formula; symmetry; method; volume [Å³ per atom]; observed
ordered LuInTe1.6Se0.4; R3m; r²SCAN; 32.0; -
GeSi2; I41/amd; r²SCAN+rVV10; 20.8; -
AgGa2AsS2; P-4m2; r²SCAN; 22.0; -
BeCoSbS2; Pca21; r²SCAN+rVV10; 15.6; -
GdTiMoO6; Pmc21; r²SCAN+U; 11.8; -
NiZnSi; P4/nmm; r²SCAN; 13.7; -
BaCu2O4; Fmmm; HSE06+D3; 15.1; -
SbPS4; C2; r²SCAN+rVV10; 24.1; SbPS4 (P-1): volume = 25.58 Å³/atom (293 K, diffraction)
Y3InN2; P63/mmc; r²SCAN; 18.9; -
GaCrVO4Br; C2/m; r²SCAN+U; 13.3; -
Th4CHS; Imma; r²SCAN; 23.6; -
Li4ON2; Immm; r²SCAN; 9.1; -
Ta3Mn; P4/mmm; r²SCAN; 16.1; -
PtSbAs; Pca21; r²SCANh; 20.2; -
TlCuHfTe3; Pnma; r²SCAN+rVV10; 27.9; -
LaWB4; Pbam; r²SCAN; 11.6; -
PdAuH; R3m; r²SCAN; 12.1; -
Mg2Pt3O8; P63mc; HSE06; 11.3; -
YC; Cm; r²SCAN; 18.7; -
Na2PdH4; Cmce; r²SCAN+rVV10; 11.2; -
CuCdAuSiTe4; Pc; HSE06+D3; 27.9; -
CdAu2SnO4; P2/m; r²SCAN+rVV10; 14.7; -
V2O5; Pnma; r²SCAN+rVV10; 12.4; V2O5 (Pmmn): volume = 12.65 Å³/atom (diffraction)
LiBeP; P63mc; HSE06; 11.8; LiBeP (P4/nmm): volume = 13.15 Å³/atom (diffraction)
Cs4Cu2Cd5S8; Pnc2; r²SCAN; 28.5; -
ordered Cd0.25Zn0.75Se; I-42m; r²SCAN+rVV10; 23.8; -
CaY3Te4; Pm-3m; r²SCAN+rVV10; 29.4; -
RhBe2Al4; Cmcm; r²SCAN; 13.7; -
Li3Sb; Fm-3m; r²SCAN; 17.6; volume = 17.75 Å³/atom (diffraction)
Rb4Hf4Ge3O16; P-4; r²SCANh; 21.3; -
Zr2CuSb3; P-4m2; r²SCAN; 22.2; volume = 22.51 Å³/atom (diffraction)
PtTi3O8; P-421m; r²SCAN+U; 11.6; -